Within DFT (PBE), Li3AlN2 in I41/amd is found to have a V/N of 11.4 Å3/atom. In experiments on Li3AlN2 (Ia-3), the volume is 8.87 Å³/atom (diffraction).